Calculated properties

Within HSE06, the Rb-K-Zn-Sn compound Rb3KZn2Sn2 (space group Pm) is found to have a calculated least direct gap of 0.96 eV, a calculated band gap with spin-orbit coupling of 0.77 eV and a calculated least direct gap with spin-orbit coupling of 0.96 eV.

scandium tantalum vanadium oxide (ScTaVO6) (space group P4_2nm) was studied in r²SCAN+U, where its calculated least direct gap equals 1.21 eV and its calculated band gap with spin-orbit coupling equals 1.21 eV.

As2 Ca1 O8 V1 (space group C2/m) was studied in r²SCAN+U, where its calculated least direct gap equals 1.70 eV.

potassium europium copper hydride (KEuCuH4) (space group P2_1/m) was studied in r2SCAN, where its calculated least direct gap equals 0.58 eV.

radium selenide (RaSe3) (space group P-42_1m) was studied in HSE06, where its calculated least direct gap equals 2.04 eV, its calculated band gap with spin-orbit coupling equals 1.84 eV and its calculated least direct gap with spin-orbit coupling equals 1.94 eV.

lithium tin bromide (LiSnBr3) (space group Cmc2_1) was studied in r²SCAN+rVV10, where its calculated least direct gap equals 3.17 eV and its calculated band gap with spin-orbit coupling equals 2.94 eV.

Within HSE06, lithium technetium bromide (Li2TcBr6) (space group R-3) is found to have a calculated least direct gap of 2.77 eV.

Within HSE06, sodium actinium plutonium sulfide (Na3AcPu2S6) (space group C2/m) is found to have a calculated least direct gap of 2.80 eV.

Within HSE06, potassium silver iridium fluoride (KAgIrF6) (space group P312) is found to have a calculated least direct gap of 2.12 eV.

Within HSE06, Cl1 Co1 Mo1 O4 (space group P4/nmm) is found to have a calculated least direct gap of 2.88 eV.

C7H5F2NO2 (space group P2_12_12_1) was studied in HSE06, where its calculated least direct gap equals 4.92 eV and its calculated band gap with spin-orbit coupling equals 4.86 eV.

Within HSE06, C15H7NO3S (space group P-1) is found to have a calculated least direct gap of 2.51 eV and a calculated band gap with spin-orbit coupling of 2.46 eV.

Sr3YFe2O8 (space group Cm) was studied in HSE06, where its calculated least direct gap equals 1.30 eV.

C20H20MnN2O8 (space group P-1) was studied in HSE06, where its calculated least direct gap equals 2.36 eV.

thallium yttrium tin bromide (TlYSnBr6) (space group P-31c) was studied in HSE06, where its calculated least direct gap equals 3.84 eV, its calculated band gap with spin-orbit coupling equals 3.53 eV and its calculated least direct gap with spin-orbit coupling equals 3.61 eV.

barium carbodiimide (space group P3_121) was studied in r2SCAN, where its calculated least direct gap equals 3.57 eV.

Within GW (G0W0@r²SCAN), Co2Si-type distrontium germanide is found to have a calculated least direct gap of 0.95 eV, a quasiparticle weight at valence top of 0.72, a quasiparticle weight at conduction bottom of 0.74, a calculated band gap with spin-orbit coupling of 0.95 eV and a calculated least direct gap with spin-orbit coupling of 0.95 eV.

Within HSE06, potassium gold selenide (KAuSe) (space group Cmcm) is found to have a calculated least direct gap of 3.08 eV, a calculated band gap with spin-orbit coupling of 2.62 eV and a calculated least direct gap with spin-orbit coupling of 2.95 eV.

Ag1 Al2 B2 O7 (space group C2) was studied in HSE06, where its calculated least direct gap equals 1.84 eV.

Rb2CaCdSb2 (space group Ibam) was studied in HSE06, where its calculated least direct gap equals 1.78 eV, its calculated band gap with spin-orbit coupling equals 1.59 eV and its calculated least direct gap with spin-orbit coupling equals 1.63 eV.

Po4 Ta1 Tl3 (space group I-43m) was studied in HSE06, where its calculated least direct gap equals 1.68 eV, its calculated band gap with spin-orbit coupling equals 0.88 eV and its calculated least direct gap with spin-orbit coupling equals 0.99 eV.

Experiment gives GaP (P63mc) a band gap of 2.19 eV (nanostructure, film, 10 K, photoluminescence excitation). Within GW (G0W0@r²SCAN), wurtzite gallium monophosphide is found to have a calculated least direct gap of 2.33 eV, a quasiparticle weight at valence top of 0.78, a quasiparticle weight at conduction bottom of 0.80, a calculated band gap with spin-orbit coupling of 2.31 eV and a calculated least direct gap with spin-orbit coupling of 2.31 eV.

Within HSE06, strontium tetrachloroaluminate (space group P2/c) is found to have a calculated least direct gap of 6.75 eV and a calculated band gap with spin-orbit coupling of 6.75 eV.

Within r²SCAN+U, sodium cobalt fluoride (Na2Co2F7) (space group C2/m) is found to have a calculated least direct gap of 0.89 eV.